{"compound": "Al4Se3SCl4", "space_group": "P1", "method": "r2SCAN+D3(BJ)", "remark": "doubtful", "average electron effective mass [mₑ]": 0.44}
{"compound": "AgInSnTe₄", "space_group": "No. 82", "method": "SCAN+rVV10", "average electron effective mass [mₑ]": 0.08}
{"compound": "YAgZrS₄", "space_group": "No. 74", "method": "r²SCAN", "average electron effective mass [mₑ]": 0.38}
{"compound": "Cs₂SrCdBi₂", "space_group": "No. 115", "method": "HSE12", "average electron effective mass [mₑ]": 0.11}
{"compound": "KLiS", "space_group": "P-6m2", "method": "TASK", "average electron effective mass [mₑ]": 0.44}
{"compound": "KNaRbIrH₆", "space_group": "No. 216", "method": "LDA", "average electron effective mass [mₑ]": 0.43}
{"compound": "In₄BiSb₃S₄", "space_group": "No. 1", "method": "r2SCAN+D3(BJ)", "average electron effective mass [mₑ]": 0.19}
{"compound": "TlNaCdSnS₄", "space_group": "No. 82", "method": "MS0", "average electron effective mass [mₑ]": 0.65}
{"compound": "zinc-blende CdSe", "method": "PBEsol", "average electron effective mass [mₑ]": 0.05, "measured": "CdSe (F-43m): electron mass = 0.119 m_e (film, doped, 10.5 nm, 4.2 K, cyclotron resonance)"}
{"compound": "CsRbPdCl₄", "space_group": "No. 47", "method": "r²SCAN", "remark": "doubtful", "average electron effective mass [mₑ]": 1.45}
{"compound": "ordered Mg₀.₂₅Cd₀.₇₅Se₀.₂₅Te₀.₇₅", "space_group": "No. 25", "method": "optPBE-vdW", "average electron effective mass [mₑ]": 0.08}
{"compound": "ordered Cd₀.₂₅Hg₀.₂₅Zn₀.₅Te", "space_group": "No. 111", "method": "r2SCAN+D3(BJ)+SOC", "average electron effective mass [mₑ]": 0.07}
{"compound": "ordered Hg₀.₂₅Mg₀.₇₅S₀.₂₅Te₀.₇₅", "space_group": "No. 38", "method": "r2SCAN+rVV10", "average electron effective mass [mₑ]": 0.15}
{"compound": "Sr2SH2", "space_group": "I4/mmm", "method": "LDA", "average electron effective mass [mₑ]": 0.41}
{"compound": "BeZnGeSiAs₄", "space_group": "No. 82", "method": "r²SCAN", "average electron effective mass [mₑ]": 0.32}
{"compound": "ordered Cd₀.₂Hg₀.₂Zn₀.₆Se", "space_group": "No. 160", "method": "r2SCAN-L", "average electron effective mass [mₑ]": 0.07}
{"compound": "ZnAlSiN₃", "space_group": "No. 4", "method": "r²SCAN", "average electron effective mass [mₑ]": 0.34}
{"compound": "MgCuInTe2S", "space_group": "Cm", "method": "HISS", "average electron effective mass [mₑ]": 0.17}
{"compound": "SnC₅Si₂", "space_group": "No. 82", "method": "PBEsol", "average electron effective mass [mₑ]": 0.66}
{"compound": "Ca₃SnGe₂Te₆", "space_group": "No. 1", "method": "optB88-vdW", "remark": "doubtful", "average electron effective mass [mₑ]": 0.24}
{"compound": "Ca₃Zn₃BiSb₂H₃", "space_group": "No. 146", "method": "r²SCAN", "average electron effective mass [mₑ]": 0.24}
{"compound": "CdPbSSe", "space_group": "No. 160", "method": "mBEEF", "average electron effective mass [mₑ]": 0.75}
{"compound": "KSrSb", "space_group": "No. 194", "method": "LDA", "remark": "doubtful", "average electron effective mass [mₑ]": 0.26}
{"compound": "ordered AuAlS₀.₅Te₀.₅Se", "space_group": "No. 5", "method": "vdW-DF-cx", "average electron effective mass [mₑ]": 0.21}